Calculated properties

Calculations on SrPtSn3 (I4mm) with r²SCAN yield a computed energy gap including spin-orbit interaction of 0.00 eV.
Calculations on Bi3PtBa3 (C2/m, monoclinic) with r2SCAN+rVV10 yield a computed energy gap including spin-orbit interaction of 0.00 eV.
With HSE, we obtain for Ta6Mn2Zn3O20 (P1, triclinic) a computed energy gap including spin-orbit interaction of 3.01 eV.
With r²SCAN, we obtain for ZnIr2Ti3 (P-3m1, trigonal) a computed energy gap including spin-orbit interaction of 0.00 eV.
With HSE, we obtain for Au8GeSb2 (C2/m) a computed energy gap including spin-orbit interaction of 0.00 eV.
With r2SCAN+rVV10, we obtain for VNi2Te3 (P21/m, monoclinic) a computed energy gap including spin-orbit interaction of 0.00 eV.
Calculations on Ir8Ni3 (C2/m, monoclinic) with r²SCAN yield a computed energy gap including spin-orbit interaction of 0.00 eV.
Calculations on BiCu2Y2 (P4/mbm, tetragonal) with r²SCAN yield a computed energy gap including spin-orbit interaction of 0.00 eV.
With HSE, we obtain for InAs2Se6 (C2/c) a computed energy gap including spin-orbit interaction of 0.00 eV.
With HSE, we obtain for HgGeS (Pmmn, orthorhombic) a computed energy gap including spin-orbit interaction of 0.00 eV.
Calculations on SnInCa4N2 (Amm2, orthorhombic) with r²SCAN yield a computed energy gap including spin-orbit interaction of 0.00 eV.
With r²SCAN, we obtain for Sn7Ag5Sr (Imm2, orthorhombic) a computed energy gap including spin-orbit interaction of 0.00 eV.
With r²SCAN, we obtain for Rh5Hf4Ca (P4/mmm, tetragonal) a computed energy gap including spin-orbit interaction of 0.00 eV.
Calculations on TiRhIrSn (I-4m2) with r²SCAN yield a computed energy gap including spin-orbit interaction of 0.00 eV.
With r²SCAN, we obtain for SnHgCu2S4 (Pmn21, orthorhombic) a computed energy gap including spin-orbit interaction of 0.00 eV. As measured, SnHgCu2S4 (I-42m) has an optical gap of 0.9 eV (at an unstated temperature).
With r²SCAN, we obtain for Al3Pt4Ca2Ge (P-4m2, tetragonal) a computed energy gap including spin-orbit interaction of 0.00 eV.